Simulation summary

* BeZnCd4S6 (Cm): PET-OMAD-S (machine-learned potential) volume 21.6 Å³/atom
* tetragonal Ta2ZrN (P4/nmm, tetragonal): DFT-PBEsol volume 15.1 Å³/atom
* orthorhombic AgAuCa (Imma, orthorhombic): MACE-MPA-0 (machine-learned potential) volume 22.2 Å³/atom
* tetragonal Ag2Hf (P4/nmm, tetragonal), pressurized to 7.5 GPa: rev-vdW-DF2 volume 17.7 Å³/atom
* ScPdCuZn (F-43m): HSE03+SOC volume 15.6 Å³/atom
* orthorhombic Sn2RhIr3Ti2 (C222, orthorhombic): r²SCAN+SOC volume 15.7 Å³/atom
* orthorhombic BaS3 (Aea2, orthorhombic): DFT-PBEsol volume 27.0 Å³/atom; vs observed: BaS3 (P21212): volume 24.16 Å³/atom (diffraction)
* orthorhombic ZrHf3C2N2 (Pmm2, orthorhombic): BEEF-vdW volume 12.3 Å³/atom
* AgYPd2 (P4/mmm): DFT (LDA) volume 17.3 Å³/atom
* cubic Al4Sb3As (P-43m, cubic): DFT-PBEsol volume 27.5 Å³/atom
* monoclinic SnCdSiO5 (C2/c, monoclinic), -1.6% axial strain in the [001] direction: MACE-MPA-0+D3(BJ) (machine-learned potential) volume 12.2 Å³/atom
* rhombohedral Bi2Te3 (R-3m, rhombohedral), pressurized to 3 GPa: PET-OMAD-S+D3(BJ) (machine-learned potential) volume 29.8 Å³/atom; vs observed: Bi2Te3 (R-3m) at ambient pressure: volume 33.87 Å³/atom (diffraction)